Computed values

PBE run on K3TaTe4 (space group R3c, #161) finished: computed min. direct gap = 1.31 eV
r2SCAN+U run on BiFeO3 (space group R3m) finished: atomic volume = 13 Å^3/atom; vs lab value: BiFeO3 (R3c): volume = 12.36 Å³/atom (296 K, diffraction)
PBEsol run on Li5Cu9S9 (space group P3m1) finished: D_calc = 4.33 g/cm3, density of states at the Fermi level = 0.48 per eV per atom
r2SCAN run on Ce2Ni2In (space group P4/mbm, #127) finished: D_calc = 8.38 g/cm3, cohesive energy = 4.38 eV per atom, density of states at the Fermi level = 1.32 per eV per atom
r2SCAN run on Nb2Se (space group C2/m, #12) finished: D_calc = 7.81 g/cm3, energy relative to the most stable decomposition products = -21 meV/atom, cohesive energy = 5.75 eV per atom, density of states at the Fermi level = 0.53 per eV per atom
r2SCAN run on CaGd2B6C3 (space group R-3m) finished: heat of formation = -0.4 eV per atom
r2SCAN run on Sr2Ni3Ge2 (space group R-3m, #166) finished: D_calc = 5.57 g/cm3, energy relative to the most stable decomposition products = 313 meV/atom, cohesive energy = 3.78 eV per atom, density of states at the Fermi level = 0.69 per eV per atom
r2SCAN run on ZrCo2Si2 (space group I4/mmm, #139) finished: atomic volume = 13 Å^3/atom